[HSE] wurtzite BP in P63mc, +1.5% biaxial strain in the (11-20) plane (remark: without LO-TO splitting): highest phonon wavenumber at q = 0 (without LO–TO splitting) = 828 cm⁻¹ [lab value: unstrained BP (zinc blende, F-43m): highest zone-centre phonon = 794 cm⁻¹ (300 K, Raman scattering)]
[HISS] Sr2CN2F2 in #164, -1% uniaxial strain along [1-100] (remark: without LO-TO splitting): highest phonon wavenumber at q = 0 (without LO–TO splitting) = 2205 cm⁻¹
[HSE] ordered Cd0.5Zn0.5In2O4 in #160 (remark: without LO-TO splitting): highest phonon wavenumber at q = 0 (without LO–TO splitting) = 644 cm⁻¹
[rVV10] YFClI in R3m (remark: without LO-TO splitting): highest phonon wavenumber at q = 0 (without LO–TO splitting) = 332 cm⁻¹
[r²SCAN] omega-zirconium (remark: without LO-TO splitting): highest phonon wavenumber at q = 0 (without LO–TO splitting) = 157 cm⁻¹
[HSE] Ba2LaTaO6 in #148, +2.4% uniaxial strain along [1-100] (remark: without LO-TO splitting): highest phonon wavenumber at q = 0 (without LO–TO splitting) = 785 cm⁻¹
[r²SCAN] Y2Ge2O7 (yttrium pyrogermanate) in #12, -1% biaxial strain in the (001) plane (remark: without LO-TO splitting): highest phonon wavenumber at q = 0 (without LO–TO splitting) = 976 cm⁻¹
[GAM] MnRe3Ga4Si4 in #107, +3% uniaxial strain along [110] (remark: without LO-TO splitting): highest phonon wavenumber at q = 0 (without LO–TO splitting) = 492 cm⁻¹
[PET-OMat-S (machine-learned potential)] HgSnBiP in I212121, on the lattice of HgSnBiAs (remark: without LO-TO splitting): highest phonon wavenumber at q = 0 (without LO–TO splitting) = 251 cm⁻¹
[r²SCAN+D3(BJ)-ATM] Ba2CdTeO6 in #148, +1.2% biaxial strain in the (0001) plane (remark: without LO-TO splitting): highest phonon wavenumber at q = 0 (without LO–TO splitting) = 716 cm⁻¹ [lab value: unstrained Ba2CdTeO6 (Fm-3m): highest zone-centre phonon = 745 cm⁻¹ (powder, Raman)]
[DFT-LDA] YBiO2I2 in #99 (remark: without LO-TO splitting): highest phonon wavenumber at q = 0 (without LO–TO splitting) = 475 cm⁻¹
[r²SCAN] ordered Sr0.75Ca1.25As in #5, +3.38% shear strain between [010] and [001] (remark: without LO-TO splitting): highest phonon wavenumber at q = 0 (without LO–TO splitting) = 226 cm⁻¹